Calculated properties

Formula & Space group & Case & Theory & Remark & Result & lab value \\
\hline
BaSrHfZrO6 & C2/c & - & r2SCAN meta-GGA & - & ΔH$_{mix}$ relative to BaSrHf$_{2}$O$_{6}$ (Cmcm) and BaSrZr$_{2}$O$_{6}$ (Cmcm) 0.265 meV/atom & - \\
Ba$_{2}$GeSi & #38 & - & WC & doubtful: it includes the strain energy of another functional's geometry & formation energy from the elements -0.57 eV per atom & - \\
Zr4S2Se3Te3 & P3m1 & neutral Se vacancy (site 3 of 3), 48-atom cell, from the pure elements & MACE-MPA-0 (machine-learned potential) & doubtful: it includes the strain energy of another functional's geometry & defect formation energy 2.65 eV & - \\
In$_{4}$AlP$_{3}$Sb$_{2}$ (11$\bar{2}$0) surface & #160 & t$_{film}$ = 6.4 Å & r2SCAN meta-GGA & doubtful: it includes the strain energy of another functional's geometry & E$_{surf}$ 0.61 J/m^2 & - \\
Zr$_{2}$S$_{3}$Te & #156 & neutral missing sulfur atom (site 1 of 3), 24-site supercell & optB88-vdW & - & average DOS within approximately ±0.4 eV of the Fermi level 0.384 states/eV per atom & - \\
ZrTiO$_{4}$ & #119 & neutral zirconium-on-titanium antisite, biaxially strained by -1% in the (001) plane, supercell of 30 atoms, pure-element chemical potentials & MACE-MPA-0 (machine-learned potential) & - & defect formation energy -0.76 eV & - \\
Mg$_{3}$Zn$_{3}$Se$_{5}$O & #146 & neutral missing zinc atom (site 2 of 3), 24-site supercell & RPBE & doubtful: the moment doesn't fit the electron count, so bands are partly filled on this k-mesh & total magnetization of the cell 0.506 μB; max. atomic spin moment m$_{s}$ 0.081 μB & - \\
CaFe$_{2}$PAs & #107 & - & DFT (PBE) & doubtful: it includes the strain energy of another functional's geometry & formation energy from the elements -0.60 eV per atom & - \\
Au2AgSn & P-6m2 & (11-20) surface, 4.2 Å film & rev-vdW-DF2 & - & average DOS within approximately ±0.2 eV of the Fermi level 0.427 states/eV per atom & - \\
SnSi$_{3}$GeC$_{3}$ & #8 & - & PET-MAD-S 1.6 (machine-learned potential) & - & formation energy from the elements 0.34 eV per atom & - \\
TaNb$_{3}$S$_{8}$ (1 0 0) surface & #65 & t$_{film}$ = 8.5 Å & WC & - & electron work function 5.21 eV & - \\
Sn & P63/mmc & (0001) surface, 15.1 Å film, hydrogen-capped & DFT (PBEsol) & doubtful & average DOS within approximately ±0.2 eV of the Fermi level 0.023 states/eV per atom & - \\
orthorhombic Ca$_{2}$Sn & - & yttrium replacing calcium (4-fold site), on 1 of 16 sublattice sites & SCAN & - & calculated E$_{gap}$ (HOMO-LUMO) 0.000 eV & - \\
NbSiC$_{2}$ & #160 & neutral missing silicon atom, 28-site supercell & r2SCAN meta-GGA & - & average DOS within approximately ±0.4 eV of the Fermi level 0.289 states/eV per atom & - \\
Sn$_{3}$N$_{4}$ & #220 & - & HSE06@PBE & - & calculated bandgap 1.04 eV & Sn3N4 (γ, spinel, Fd-3m): band gap = 1.55 eV \\
Ag$_{2}$As$_{2}$S$_{3}$Se$_{3}$ & #8 & - & r2SCAN meta-GGA & doubtful: it includes the strain energy of another functional's geometry & formation energy from the elements -0.01 eV per atom & - \\
PdAuSn$_{2}$ (10$\bar{1}$0) surface & #164 & t$_{film}$ = 11.0 Å & DFT (PBE) & - & ⟨d$_{NN}$⟩ 2.760 Å; film thickness (nucleus to nucleus) 9.413 Å; minimum interatomic distance 2.729 Å & - \\
PbF2 & Fm-3m & (111) surface, 10.4 Å film & DFT (PBE) & - & ionization potential 6.72 eV & - \\
wurtzite CdSe & #186 & - & bond-order (force field) & - & volume per atom 27.6 Å³/atom & volume = 28.05 Å³/atom (diffraction) \\
La$_{3}$Ni$_{2}$B$_{2}$N$_{3}$ (1 0 0) surface & #139 & t$_{film}$ = 3.7 Å & DFT (PBEsol) & - & E$_{surf}$ 1.42 J/m^2 & - \\
ZnHg$_{4}$S$_{5}$ & #22 & - & PET-MAD-S 1.6+D3(BJ) (machine-learned potential) & - & volume per atom 24.3 Å³/atom & - \\
CrB-type CaSi & Cmcm & (001) surface, 5.8 Å film & revPBE+D3(BJ) & doubtful: it includes the strain energy of another functional's geometry & E$_{surf}$ 1.32 J/m^2 & - \\
In$_{2}$Ga$_{2}$AlP$_{5}$ (0 1 0) surface & #8 & t$_{film}$ = 7.9 Å & HSE06@PBE & - & calculated bandgap 2.05 eV & - \\
alpha-SnS & Pnma & (110) surface, 3.8 Å film & MACE-MPA-0 (machine-learned potential) & - & E$_{surf}$ 0.20 J/m^2 & - \\